AlSnBa2 (R3m) | PET-OMat-S (machine-learned potential) (remark: without LO-TO splitting) | highest Γ-point phonon frequency 260 cm⁻¹
Sr4GeSeBr2 (P2/m) | DFT (LDA) | average volume per atom 31.0 Å³ per atom
PtKH3 (P6_3/mmc) | PET-OMat-S (machine-learned potential) | bulk modulus K 29 GPa
NbCrSrBaO6 (F-43m), non-spin-polarized | DFT (LDA) (remark: doubtful: it includes the strain energy of another functional's geometry) | E − E(FM start) 669.6 meV per Cr atom
AlCuTi4 (P4/mmm), +1.5% isotropic strain within the (110) plane | DFT (r2SCAN) | (110) out-of-plane strain -1.649 %
α-quartz SiO2 (P3221), +1.5% shear strain between [0001] and [11-20] | DFT (r2SCAN) | electron effective mass 0.50 m_0; vs measured: SiO2 (amorphous): electron mass 0.5 m_e (film, tunnelling effective mass, thermally grown thin oxide, Fowler-Nordheim tunnelling)
Pb6Sn3Si5 (R3m) | DFT (r2SCAN) | DOS within ~0.4 eV of EF 0.211 states/eV per atom
PbSn3Zn6Sr3Ge2 (Fmm2), lattice fixed to that of Sr3Zn6Ga3PbGe2 | DFT (r2SCAN) | average nearest-neighbor distance 2.686 angstrom | mean distance d_avg of the 5 nearest atoms from the Sn site 2.651 angstrom
Au2Fe3 (P4/mmm), lattice fixed to that of Fe3Ni2 | DFT-PBEsol | DOS within ~0.2 eV of EF 0.959 states/eV per atom | spin polarization near the Fermi level -25.86 % | largest atomic spin magnetic moment 2.384 μ_B
SnGeSi4 (P3m1) | HSE03 | calculated min. direct gap 0.704 eV
Ni4Ta3 (I4/mmm), -0.8% isotropic strain within the (110) plane | hybrid DFT (HSE06) | calculated electronic band gap 0.00 eV
C4H8CuN2O4 (P2_1/c), at 6 GPa | HSE06+D3 | average volume per atom 7.0 Å³ per atom; vs measured: C4H8CuN2O4 (P21/c) at ambient pressure: volume 8.43 Å³/atom (298 K, diffraction)
FeNi5As (P4/mmm), at 5 GPa | DFT-PBEsol | magnetic moment per atom 0.67 μ_B/atom
CdSnGe2As4 (P1) | DFT-PBEsol | average volume per atom 24.9 Å³ per atom
MnP-type nickel monosilicide, under +3.6% shear between [001] and [100] | HSEsol | DOS within ~0.2 eV of EF 0.185 states/eV per atom
Na2CsPSe4 (I-42m) | PET-MAD-S 1.6+D3(BJ) (machine-learned potential) | arithmetic mean of the Voigt and Reuss shear moduli 8.68 GPa | Young's modulus E in the Hill approximation 23.17 GPa | C11 45.51 GPa | C12 20.92 GPa | C13 12.89 GPa | C33 31.42 GPa